DFT results

Calculations on orthorhombic Ti₃NTe (Cmcm, no. 63) with DFT (r2SCAN) yield a largest atomic moment of 0.08 μB, a magnetisation of 0.05 T, a size of the spin polarisation at Fermi level of 15 % and a lead of parallel spins over the best other order of 0.0 meV per magnetic atom.
Calculations on cubic CaMgSn (F-43m, no. 216) with r2SCANh yield a volume of 30.2 Å³/atom. Measurements on CaMgSn (Pnma) find a volume of 26.68 Å³/atom (diffraction).
With r2SCAN+rVV10, we obtain for trigonal MgCd(BF₄)F₃ (P-3, no. 147) an energy of formation of -3.13 eV/atom.
With r2SCAN+D4, we obtain for trigonal RhTeI (P3m1, no. 156) a density of 7.06 g/cm³ and an energy above competing phases of 27 meV/atom.
Calculations on rhombohedral CaNi(CN)₂ (R-3m, no. 166) with PET-MAD, harmonic (on a structure that the potential relaxed and DFT didn't) yield a lowest optical phonon at Γ (negative if imaginary) by a learned potential of 60 cm⁻¹, a highest phonon at Γ without the LO shift by a learned potential of 1935 cm⁻¹, a lowest phonon among the waves that double the cell (negative if imaginary) by a learned potential of -86 cm⁻¹, a most imaginary phonon (negative, or 0 if there is none) by a learned potential of -86 cm⁻¹ and a top of the phonon spectrum by a learned potential of 1935 cm⁻¹.
With DFT (r2SCAN), we obtain for orthorhombic Ca₃MnFe₂O₈ (Pmn2₁, no. 31) a largest atomic moment of 3.72 μB, a magnetisation of 0.00 T and a lead of parallel spins over the best other order of -115 meV per magnetic atom.
Calculations on tetragonal RbBe₂PS (I4mm, no. 107) (gap: G0W0, wavelength: 589, thickness: 500) with r2SCAN with independent particles and G0W0's gap, where absorption reaches 1 per μm (remark: by direct transitions alone, 0.82 eV above the indirect gap) yield a photon energy at which absorption reaches 1 per μm of 4.22 eV.
Calculations on cubic MgSO₃ (P-43m, no. 215) with DFT (PBE) yield a net moment of 0.00 μB/atom.
With DFT (r2SCAN), we obtain for monoclinic Ca₃Fe₄TiO₁₂ (Cm, no. 8) (remark: the magnetic order is undecided) a net moment of 0.00 μB/atom.
Calculations on NdBO3 (Pnma) with DFT (PBE) yield a bulk modulus of 110 GPa.
Calculations on tetragonal Ba₂CaMn₂Bi₂O₂ (I4/mmm, no. 139) with DFT (r2SCAN) yield a largest atomic moment of 4.28 μB, a magnetisation of 0.00 T and a lead of parallel spins over the best other order of -291 meV per magnetic atom.
With hybrid DFT (HSE06), we obtain for monoclinic Cs₂As₂OF₁₀ (P2₁/m, no. 11) a calculated least direct gap of 6.86 eV, a density of 3.66 g/cm³ and an energy above competing phases of 5 meV/atom.
With DFT (r2SCAN), we obtain for BaErAgSe3 (Cmcm) a density of 6.70 g/cm³ and an energy above competing phases of -13 meV/atom.
With a learned potential, which relaxed it where DFT didn't, we obtain for monoclinic KScTi₂O₆ (Pc, no. 7) a volume, as a learned potential alone relaxes it of 11.29 Å³ per atom, a formation energy, as a learned potential alone relaxes it of -3.213 eV per atom and an energy above rivals, as a learned potential alone relaxes it of 92 meV per atom.
With DFT (r2SCAN), we obtain for monoclinic Cr₂AlSi₃ (C2, no. 5) (NM calculation) an energy of formation of -0.17 eV/atom.
Calculations on orthorhombic Ba₂FeN₃ (Cmce, no. 64) with DFT (r2SCAN) (remark: the magnetic order is undecided) yield a largest atomic moment of 2.07 μB, a magnetisation of 0.32 T, a size of the spin polarisation at Fermi level of 28 % and a lead of parallel spins over the best other order of 0.0 meV per magnetic atom.
Calculations on monoclinic CoMnSiO₄ (Cc, no. 9) (double counting: following, kelvin: 600) with PBEsol+DMFT at 600 K, paramagnetic yield a paramagnet's gap by DMFT of 3.9 eV, a paramagnet's largest lasting local moment along one axis by DMFT of 4.8 μB and a largest instantaneous local moment along one axis by DMFT of 4.86 μB.
With DFT (r2SCAN), we obtain for Ba2Fe2Al2H13 (P-6) a largest atomic moment of 0.21 μB, a magnetisation of 0.00 T, a size of the spin polarisation at Fermi level of 0.0 % and a lead of parallel spins over the best other order of -4.4 meV per magnetic atom.
Calculations on monoclinic Rb₂Ti₂O₅ (C2/m, no. 12) with DFT (PBE) yield a volume of 18.6 Å³/atom.
With DFT (r2SCAN), we obtain for orthorhombic LaRhSb (Pnma, no. 62) a volume of 23.5 Å³/atom.
Calculations on Ca2AuO2Br (R-3m) with hybrid DFT (HSE06) yield a net moment of 0.00 μB/atom.
With DFT (PBE), we obtain for triclinic Cs₆RbPdTe₂ (P1, no. 1) a calculated band gap of 0.25 eV.
With DFT (r2SCAN), we obtain for tetragonal CoNbO₄ (I4₁md, no. 109) an energy of formation of -2.17 eV/atom.
Calculations on trigonal V₂SbS₄Cl₃ (P3, no. 143) with DFT (r2SCAN) (remark: the magnetic order is undecided) yield a largest atomic moment of 0.94 μB, a magnetisation of 0.09 T and a lead of parallel spins over the best other order of 0.0 meV per magnetic atom.